Simulation summary

* FeNiB2 (Amm2), (010) surface, 5.7 Å film: CHGNet 0.3.0 (machine-learned potential) specific surface energy 1.57 J m-2
* Zr2Si2SO7 (Cm): LDA electron band mass 1.65 m₀
* cupric oxide (CuO) (P4_2/mmc), (101) slab, d_slab = 7.7 Å: RPBE (remark: doubtful: it includes the strain energy of another functional's geometry) specific surface energy 0.40 J m-2
* Ni2GeSi (P21), (100) surface, 18.2 Å film: LDA ⟨dNN⟩ 2.320 angstrom, extent of the slab's atomic coordinates along the surface normal 17.01 angstrom, minimum interatomic distance 2.217 angstrom
* ordered FeS0.5Se0.5 (P4mm), free-standing 2D crystal, 2 ML: LDA (remark: doubtful) WF 5.05 eV
* (11-20) delafossite PdCoO2 surface (R-3m), d_slab = 5.7 Å: MACE-MPA-0 (machine-learned potential) specific surface energy 0.87 J m-2
* cobalt(II) selenide (CoSe) (P6_3/mmc), (11-20) slab, d_slab = 5.3 Å: PBE (remark: doubtful: it includes the strain energy of another functional's geometry) specific surface energy 0.44 J m-2
* CoPd (R-3m): PBE unit-cell parameter a 2.680 angstrom, cell parameter along the c axis 12.89 angstrom, density ρ 10.28 g cm⁻³, ⟨dNN⟩ 2.647 angstrom, minimum interatomic distance 2.647 angstrom
* SrAuSi3 (I4mm), (100) surface, 6.6 Å film: PBEsol WF 4.01 eV
* GeSSe (C2), neutral Ge-on-S antisite, 36-atom supercell: PBEsol mean outward relaxation of the nearest neighbours around the defect -0.203 angstrom, max. displacement of host atoms 0.588 angstrom
* NbWS3Te (P3m1), As substituting for S (site 2 of 3), site fraction 1/12: MACE-MPA-0 (machine-learned potential) (remark: doubtful: it includes the strain energy of another functional's geometry) energy of substitution 1.39 eV
* ordered AgAsS1.5TeSe0.5 (Cm): PET-OMat-S (machine-learned potential) mean atomic volume 28.2 Å3/atom
* ZnAlInSe4 (I-4), neutral Al-on-In antisite, 35-atom host supercell, chemical potentials taken from the elemental phases: MACE-MPA-0 (machine-learned potential) formation energy E_f -0.78 eV
* indium monosulfide (InS) (P6_3/mmc), free-standing 2D crystal, 4 ML: vdW-DF-C09 E_vac − E_CBM 4.80 eV
* (001) anatase-type zirconia surface, d_slab = 13.5 Å: PBE ⟨dNN⟩ 2.084 angstrom, extent of the slab's atomic coordinates along the surface normal 11.80 angstrom, minimum interatomic distance 2.078 angstrom
* (100) Cd3F2Br4 surface (I4/mmm), d_slab = 11.9 Å: PBEsol E_vac − E_CBM 5.11 eV
* TaSiAs (P4/nmm): PBEsol unit-cell parameter a 3.480 angstrom, cell parameter along the c axis 7.853 angstrom, density ρ 9.918 g cm⁻³, ⟨dNN⟩ 2.596 angstrom, minimum interatomic distance 2.461 angstrom; vs experiment: a = 3.499, c = 7.857 Å (diffraction)
* SiCO4 (C222_1): SevenNet-0+D3(BJ) (machine-learned potential) G_VRH 58.20 GPa, Young's modulus E in the Hill approximation 128.0 GPa, Voigt-Reuss-Hill Poisson ratio ν_VRH 0.099, isotropic aggregate VP 6.791 km s⁻¹, transverse sound velocity vt of the polycrystalline aggregate 4.530 km s⁻¹, Debye characteristic temperature from elastic data 680.7 K
* ScFeCl6 (R3), free-standing 2D crystal, 2 ML: HSEsol E_vac − E_CBM 5.79 eV
* TaVC2 (R-3m), (11-20) surface, 4.6 Å film: PBE specific surface energy 3.27 J m-2
* SnPtS2Se2 (Pm), sheet, 1 layer: HSE06@PBE calculated lowest direct band-gap energy E_dir 2.008 eV
* Ga3PAs2 (Imm2), (100) surface, 7.9 Å film: PBE E_vac − E_CBM 3.90 eV
* (100) Ru2NiSi6 surface (Immm), d_slab = 3.9 Å: PBEsol (remark: doubtful: it includes the strain energy of another functional's geometry) specific surface energy 1.46 J m-2
* Hf2TiVO8 (Cm): PBE (remark: doubtful) mh* (harmonic average over directions) 6.767 m₀